Calculated properties

Al2 La1 Lu1 O6 (#164), pressure: 3 GPa | PET-OMat-S+D3(BJ) (machine-learned potential) | volume per atom: 12.1 Å3/atom
C4 Hf2 Nb1 Ta1 (#47) | r²SCAN | volume per atom: 12.8 Å3/atom
Cr1 Ni3 (#166), -1.2% biaxial strain parallel to (0001) | PET-OMat-S (machine-learned potential) | volume per atom: 10.7 Å3/atom
Al2 Ga1 (#164) | PET-OMAD-S (machine-learned potential) | volume per atom: 16.5 Å3/atom
Pb4SSe3 (P4/mmm) | GGA-PBEsol | volume per atom: 27.8 Å3/atom
TaSi5C6 (P3m1), -0.8% biaxial strain in the (11-20) plane | r²SCAN | volume per atom: 10.8 Å3/atom
alpha-Sn (Fd-3m) | GGA-PBEsol | volume per atom: 34.8 Å3/atom [measured: volume 34.19 Å³/atom (diffraction)]
Hg4 Te5 Zn1 (#160) | PET-MAD-S 1.6 (machine-learned potential) | volume per atom: 34.1 Å3/atom
wurtzite ZnO (#186), +2.4% [0001] uniaxial strain | r²SCAN | volume per atom: 11.9 Å3/atom [measured: unstrained ZnO (P63mc): volume 11.80 Å³/atom (diffraction)]
Ca2 O6 Sn1 Ti1 (#160) | GGA-PBEsol | volume per atom: 12.4 Å3/atom
Al5 As2 P3 (#160) | GFN1-xTB (tight binding) | volume per atom: 21.5 Å3/atom
Hf2 K1 La1 O6 (#38) | GGA-PBE | volume per atom: 13.9 Å3/atom
BaSrTi2O6 (Imm2), +2.4% biaxial strain in the (010) plane | rigid-ion Morse (force field) (remark: doubtful) | volume per atom: 12.8 Å3/atom
Re1 S4 V1 (#187), +1.5% biaxial strain parallel to (0001) | PBE+D3(BJ) | volume per atom: 16.6 Å3/atom
zinc-blende CdS (F-43m) | r²SCAN | volume per atom: 25.5 Å3/atom [measured: volume 24.81 Å³/atom (diffraction)]
O2 Sn1 (#154) | PBEsol+D3 | volume per atom: 15.1 Å3/atom [measured: O2 Sn1 (P42/mnm): volume 11.91 Å³/atom (diffraction)]
Ge1 Pd2 Pt2 Si1 (#8), +2.4% [010] uniaxial strain | GGA-PBEsol | volume per atom: 15.8 Å3/atom
C2 Mo3 N2 Nb1 (#156), +1.6% [11-20] uniaxial strain | GGA-PBEsol | volume per atom: 10.4 Å3/atom
Au3 Na5 O4 (#139) | GGA-PBE | volume per atom: 16.4 Å3/atom
C1 O8 Si3 (#42) | SevenNet-l3i5 (machine-learned potential) | volume per atom: 15.7 Å3/atom
Co3Ni3Sb2 (P4mm), +0.5% uniaxial strain along [100] | GGA-PBEsol | volume per atom: 12.3 Å3/atom
Hf5Ga3 (P63/mcm), +1.2% biaxial strain in the (0001) plane | GGA-PBEsol | volume per atom: 19.3 Å3/atom [measured: unstrained Hf5Ga3 (P63/mcm): volume 19.48 Å³/atom (diffraction)]
auricupride (AuCu3) | EAM (force field) | volume per atom: 13.2 Å3/atom [measured: volume 13.08 Å³/atom (diffraction)]
Pt3TeSe5 (Cm), -0.8% biaxial strain in the (010) plane | PBE+D3(BJ) | volume per atom: 20.3 Å3/atom